Simulation summary

[HSE06] Cd4 Se1 Te3 (space group Pm): calculated min. direct gap = 1.327 eV
[r2SCAN0] As1 Ga3 In1 P3 (space group R3m), (0001) biaxial strain, ε = -1%: calculated min. direct gap = 2.116 eV
[SCAN0] Cd2 Hg1 S2 Te1 (space group Imm2): calculated min. direct gap = 1.512 eV
[HISS+SOC] Ba3NF3 (space group P21/m): calculated min. direct gap = 2.990 eV
[B1WC] MgCdO2 (space group R3m), +3.6% biaxial strain in the (0001) plane, other dimensions held: calculated min. direct gap = 1.946 eV
[DD-r2SCANH] Al6 As1 P5 (space group C222), ε_[010] = +1.6%, uniaxial: calculated min. direct gap = 2.357 eV
[LDA] layered lithium niobite, ε_[11-20] = +3%, uniaxial: calculated min. direct gap = 1.355 eV
[HSE06] Al1 Ga2 P3 (space group I-4m2), 1.5 GPa: calculated min. direct gap = 2.524 eV
[PBEsol] Ca3Al2Te6 (space group R3): calculated min. direct gap = 0.977 eV
[TASK] Pd1 S3 Si1 (space group C2/m), ε_[010] = -2.25%, uniaxial: calculated min. direct gap = 1.805 eV
[DD-RSH-CAM] ScAl5N6 (space group P-4m2), +1.6% biaxial strain in the (110) plane, other dimensions held: calculated min. direct gap = 4.667 eV
[r2SCAN] aluminum monophosphide (space group P4_2/mnm), at the lattice parameters of AlAs: calculated min. direct gap = 2.246 eV [measured: unstrained AlP (F-43m): smallest direct gap = 3.6 eV (298 K)]
[HSE06] KGeAs (space group P3m1): calculated min. direct gap = 0.755 eV
[DSH] Al1 Ir1 Li2 O4 (space group P2/m), (100)-plane biaxial strain: +2%, cell clamped out of plane: calculated min. direct gap = 5.117 eV
[HSE06] zinc blende indium mononitride, (001) biaxial strain, ε = +1.6%: calculated min. direct gap = 0.415 eV [measured: unstrained InN (zincblende, F-43m): band gap = 0.61 eV (direct)]
[HSE06] Ge4 S1 Se1 Te2 (space group R3m), 3 GPa: calculated min. direct gap = 0.722 eV
[PBEsol+D4] Br1 H3 S1 (space group R3m), ε_[1-100] = -1.5%, uniaxial: calculated min. direct gap = 4.404 eV
[DD-RSH-CAM] gallium orthotantalate (space group Cmmm): calculated min. direct gap = 4.594 eV
[HSE06] zinc blende SiGe, ε_[110] = +2.25%, uniaxial: calculated min. direct gap = 2.288 eV
[HSE06] F6 Ni1 Sr1 (space group R-3m), 4 GPa: calculated min. direct gap = 4.071 eV
[r2SCAN] Al2 Ga1 N3 (space group I-4m2), ε_[001] = -4.5%, uniaxial: calculated min. direct gap = 3.837 eV [measured: Al2 Ga1 N3 (alloy, P63mc): band gap = 4.87 eV (film, optical transmittance and reflectance)]
[evGW0@r2SCAN] monoclinic gallium sesquioxide: calculated min. direct gap = 4.753 eV [measured: smallest direct gap = 4.76 eV (β, monoclinic)]
[LMBJ] Cd2 Mg1 Se2 Te1 (space group Cm), at the lattice parameters of MgZn2Se2Te: calculated min. direct gap = 2.459 eV
[HSE06] Ga2AlNP2 (space group Imm2), -1% biaxial strain in the (001) plane: calculated min. direct gap = 1.093 eV